Calculated properties

Q: What does DFT-PBEsol give for γ-TaNO ((100) biaxial strain, ε$_∥$ = +1.6%, ε$_⊥$ = 0) (remark: doubtful)?
A: The hole mass (harmonic mean over directions) is 1.156 m_e.

Q: What does hybrid DFT (HSE06) give for Na$_2$ZnSnSSe$_3$ (Cm)?
A: The formation energy is -0.8 eV/atom.

Task: estimate the rev-vdW-DF2 result for Cd$_3$S$_2$Se (R3m).
Answer: mean electron effective mass 0.08 m_e

Q: What does DFT-PBEsol give for Ti (Cccm)?
A: The volume is 17 Å³/atom.
Measurements on Ti (P63/mmc) find a volume of 17.66 Å³/atom (diffraction).

Q: What does HSE03+SOC give for PdO$_2$F (C222$_1$)?
A: The density of states within about 0.2 eV of the Fermi level is 0.463 states/eV per atom.

Task: estimate the DFT (r2SCAN) result for Co$_4$Pt$_3$Mn$_2$ (C2/m).
Answer: density of states within about 0.2 eV of the Fermi level 0.569 states/eV per atom, spin polarisation near the Fermi level -44.27 % and largest spin moment on one atom 3.831 μB

Task: estimate the PET-OMat-S (machine-learned potential) result for Co$_2$Pd$_4$Ni$_3$ (C2/m).
Answer: lowest optical phonon at the zone centre (negative if imaginary) 65.89 cm⁻¹

Q: What does PET-OMat-S (machine-learned potential) give for Pt$_2$Pd$_3$Si$_4$ (P3m1) (at 5 gigapascals)?
A: The volume is 16 Å³/atom.

Task: estimate the DFT-PBE result for Ba$_2$Co$_4$Cu$_2$As$_5$ (I4/mmm).
Answer: net magnetic moment 0.0 μB/atom

Task: estimate the EAM (force field) result for Fe$_5$Pt$_4$Ni (Pmmm) (ε$_{biax}$ = +3.6% in the (001) plane).
Answer: energy relative to the unstrained cell 27.32 meV/atom and mean in-plane stress, positive in tension 9.770 GPa

Q: What does DD-RSH-CAM give for MgC2 (P42/mnm) (+1.6% biaxial strain in the (001) plane, other dimensions held)?
A: The onset of strong absorption (10 per μm) is 6.509 eV, the reflectance at 589 nm is 10.36 %, the refractive index at 589 nm is 1.949, the extinction coefficient at 589 nm is 0.000, the refractive index at 193 nm is 2.735 and the extinction coefficient at 193 nm is 0.143.

Task: estimate the DFT-PBEsol result for AgZnGaSe3 (Cm) (+1.5% uniaxial strain along [010]).
Answer: volume 24 Å³/atom

Q: What does DFT (r2SCAN) give for Cr$_2$Ir$_2$C (R$\bar{3}$m)?
A: The volume is 11 Å³/atom.

Task: estimate the MACE-MPA-0 (machine-learned potential) result for TiIrCuIn (F$\bar{4}$3m) (ε$_{biax}$ = +0.8% in the (111) plane).
Answer: volume 16 Å³/atom

Q: What does r²SCAN+D3(BJ) give for C$_8$H$_6$ClN (P$\bar{1}$)?
A: The formation energy is 0.0 eV/atom.

Task: estimate the r²SCAN+D3(BJ)-ATM result for C$_{10}$H$_8$N$_3$O$_6$V (C2).
Answer: volume 10 Å³/atom
As measured, it has a volume of 10.31 Å³/atom (293 K, diffraction).